DFT results

LDA+U run on 2H-ZnS finished: calculated lowest direct bandgap = 2.968 eV [experimental value: band gap = 3.91 eV (2H, 2 K, gap at Gamma)]
DFT (PBEsol) run on fluorite-type BaCl2 finished: calculated lowest direct bandgap = 5.491 eV
HSE06@PBE run on GaBP2 [P3m1], at 1.5 GPa finished: calculated lowest direct bandgap = 1.883 eV
LAK run on Al3AsSb2 [P3m1], +3% uniaxial strain along [0001] finished: calculated lowest direct bandgap = 0.845 eV
r2SCANh run on InP, pressure: 6 GPa finished: calculated lowest direct bandgap = 2.062 eV [experimental value: InP (sphalerite, F-43m) at ambient pressure: band gap = 1.35 eV (at Γ)]
PW91 run on Au2S [Pn-3m], -1% biaxial strain in the (001) plane finished: calculated lowest direct bandgap = 1.812 eV
PBEsol0 run on CdTe, pressure: 2 GPa finished: calculated lowest direct bandgap = 2.178 eV [experimental value: CdTe (F-43m) at ambient pressure: band gap = 1.45 eV (bulk)]
GW (G0W0@PBE) run on AlSb finished: calculated lowest direct bandgap = 2.225 eV [experimental value: smallest direct gap = 2.22 eV]
DFT (PBEsol) run on half-Heusler HfNiSn [F-43m], +3.6% biaxial strain in the (001) plane (remark: doubtful: the gap is so narrow that the bands may be crossed or inverted) finished: calculated lowest direct bandgap = 0.914 eV
DFT (PBE) run on LuOF [R-3m] finished: calculated lowest direct bandgap = 5.019 eV
GW (G0W0@PBE) run on Rb2PbCl6 [Fm-3m] finished: calculated lowest direct bandgap = 2.870 eV
GW (G0W0@PBE) run on rock salt NaBr [Fm-3m], pressure: 2 GPa finished: calculated lowest direct bandgap = 6.830 eV [experimental value: NaBr (rock-salt, Fm-3m) at ambient pressure: band gap = 7.5 eV (approximate)]
DFT (r2SCAN) run on GaBPSb [P3m1], pressure: 1.5 GPa finished: calculated lowest direct bandgap = 1.160 eV
GLLB-SC run on SiC [P3m1], -2% [1-100] uniaxial strain finished: calculated lowest direct bandgap = 2.544 eV [experimental value: unstrained SiC (3C, F-43m): smallest direct gap = 6.0 eV (298 K)]
HSE06@PBE run on cubic perovskite CsCaBr3 [Pm-3m] finished: calculated lowest direct bandgap = 5.809 eV
DFT (PBE) run on GaP, pressure: 0.5 GPa finished: calculated lowest direct bandgap = 1.938 eV [experimental value: GaP (F-43m) at ambient pressure: smallest direct gap = 2.78 eV (298 K, at zone centre)]
GLLB-SC run on NaYSe2 [R-3m] finished: calculated lowest direct bandgap = 4.424 eV
hybrid DFT (HSE06) run on Li2O [Fm-3m], -1% biaxial strain in the (001) plane finished: calculated lowest direct bandgap = 7.273 eV
HSE06@PBE run on ZnSe, biaxially strained by -0.8% in the (001) plane finished: calculated lowest direct bandgap = 2.400 eV [experimental value: unstrained ZnSe (F-43m): band gap = 2.7 eV (bulk)]
GW (G0W0@PBE) run on half-Heusler TiCoSb [F-43m] finished: calculated lowest direct bandgap = 2.084 eV
PBE0@PBE run on Cd2ZnSe3 [I-4m2] finished: calculated lowest direct bandgap = 2.327 eV [experimental value: Cd2ZnSe3 (alloy, P63mc): band gap = 1.99 eV (295 K, photoluminescence)]
PBE0 run on Al4Sb3As [R3m] finished: calculated lowest direct bandgap = 1.752 eV
PBE0 run on InN finished: calculated lowest direct bandgap = 1.421 eV [experimental value: band gap = 0.7 eV (approximate)]
DFT (PBEsol) run on O3-NaRhO2 [R-3m], -3% biaxial strain in the (0001) plane finished: calculated lowest direct bandgap = 1.347 eV [experimental value: unstrained NaRhO2 (R-3m): band gap = 1.8 eV (298 K, UV-vis diffuse reflectance)]